| compound | symmetry | system | functional | remark | result | observed |
|---|---|---|---|---|---|---|
| BiO14Sb3Sn4 | R-3m, #166 | - | BLYP | doubtful: it includes the strain energy of another functional's geometry | energy of mixing from Bi2Sn2O7 and Sb2Sn2O7 in the Fd-3m structure -0.645 meV/atom | - |
| Co2Si2TiV | Pmn2_1, #31 | (1 0 0) surface plane, film 7.2 angstroms in thickness | r2SCAN | - | work function 4.59 eV | - |
| half-Heusler IrMnSb | - | neutral Sb interstitial, periodic cell with 24 atoms | RPBE | - | density of states within about 0.4 eV of the Fermi level 0.461 states/eV per atom; spin polarisation near the Fermi level 26.44 %; net spin moment of the cell 28.14 μB; largest spin moment on one atom 3.615 μB | - |
| InSe | Pnnm | (001) surface, 6.2 Å film | PBEsol | - | mean distance to the nearest neighbour 2.564 Å; distance between the film's outermost nuclei 4.389 Å; shortest distance between two atoms 2.493 Å | - |
| tungsten sulfide selenide | P-3m1, #164 | neutral S vacancy (site 1 of 2), periodic cell with 36 atoms | HSE06@PBE | - | computed widest gap near the Fermi level 0.784 eV; computed gap between filled and empty levels 0.784 eV | WSeS (P3m1): optical gap 1.84 eV (film, 1 layer, photoluminescence band centre) |
| PbO-type ferrous telluride | - | 2D sheet, 4L | PBE+D3(BJ) | - | work function 4.31 eV | FeTe (P4/nmm): work function 4.43 eV (film, 10 layers, (001) face, UPS) |
| S3SiZn | Cc, #9 | (0 1 0) surface plane, film 22.2 angstroms in thickness | HSE06@PBE | - | computed band gap 2.75 eV | - |
| AlB3N2P2 | Imm2, #44 | - | GFN1-xTB (tight binding) | - | electron effective mass 2.18 m_e | - |
| As3Cd2Na5 | I4/mmm, #139 | neutral Cd vacancy, periodic cell with 30 atoms | r2SCAN | - | mean outward shift of the defect site's first shell of neighbours 0.127 Å; largest shift of a host atom 0.509 Å | - |
| TiSiC2 | R3m | Nb substituting for Ti, 1 in 7 | PBE | - | lattice constant a 3.193 Å; lattice constant c 16.20 Å; mean distance from the doped site to its 4 nearest neighbours 2.045 Å; change in volume per atom 0.732 % | - |
| BaCoNiO5Sr | Pmmm, #47 | - | PBEsol | - | density of states within about 0.4 eV of the Fermi level 0.700 states/eV per atom; spin polarisation near the Fermi level -78.77 %; largest spin moment on one atom 2.365 μB | - |
| ordered W0.5Mo0.5TeS | P3m1, #156 | - | optB88-vdW | - | volume 22.2 Å³/atom | - |
| delta-titanium(III) nitride | - | (1 1 0) surface plane, film 9.0 angstroms in thickness | LDA | doubtful: it includes the strain energy of another functional's geometry | surface energy 3.29 J/m2 | - |
| STe2Zr3 | R32, #155 | - | PBE | - | computed band gap 0.00 eV | - |
| Mg2SnGeO6 | R3 | - | MACE-MPA-0 (machine-learned potential) | - | formation energy -2.21 eV/atom | - |
| ScInSiGeO7 | P1 | P substituting for O (site 2 of 7), 1 in 21 | B3LYP | - | computed widest gap near the Fermi level 2.435 eV; computed gap between filled and empty levels 2.435 eV; net spin moment of the cell 1 μB; largest spin moment on one atom 0.359 μB | - |
| hafnium(IV) sulfide | Pca2_1, #29 | - | PBE | - | hole mass (harmonic mean over directions) 0.362 m_e | - |
| GaAlAsP | Cm | (010) surface, 17.7 Å film | r²SCAN+D4 | - | electron affinity 4.23 eV | - |
| Ge2O6Ti | C2, #5 | (0 0 1) surface plane, film 5.8 angstroms in thickness | HSE06 | - | ionization potential 8.29 eV | - |
| Cu2Ni | Immm, #71 | (0 0 1) surface plane, film 11.2 angstroms in thickness | PBEsol | doubtful | density of states within about 0.2 eV of the Fermi level 0.674 states/eV per atom | - |
| ε-hafnium(II) hydride | I4/mmm, #139 | Hf-site Sn, 1 out of 16 | PBEsol | - | substitution energy 4.20 eV | - |
| HfO2 | P-3m1 | sheet, 2 layers | LDA | - | cleavage energy 0.11 J/m2 | - |
| In4O12Sc3Y | R3, #146 | - | SevenNet-0 (machine-learned potential) | - | volume 13.0 Å³/atom | - |
| TiCo6Ge6 | P6/mmm | - | PBE | - | formation energy -0.19 eV/atom | - |